DFT results

sX-LDA predicts that Ti3GeN2 (P6_3/mmc, #194) has a computed bandgap energy of 0.0 eV.
PBEsol+D3 gives In2CS (I-42d, #122) a computed bandgap energy of 0.8 eV.
OFR2 gives FeAu (R-3m, #166) (spin polarisation off) a computed bandgap energy of 0.0 eV.
r2SCAN0 gives SeO2 (P212121) (at 1 GPa) a computed bandgap energy of 5.8 eV.
DFT (LDA) predicts that Zn4InAlO7 (P6_3/mmc, #194) (-2.4% [1-100] uniaxial strain, lateral dimensions fixed) has a computed bandgap energy of 1.4 eV.
DFT-r2SCAN gives Sr6ZnAl (Cmmm) a computed bandgap energy of 0.0 eV.
OFR2 gives Cr3Mo3Si2 (R-3, #148) (2.5 GPa) a computed bandgap energy of 0.0 eV.
When SbF3 (Ama2) is measured, the optical gap is 4.3 eV (UV-vis-NIR absorption edge). DFT-HSE06 predicts that antimony(III) fluoride (P6_3/mmc, #194) has a computed bandgap energy of 5.4 eV.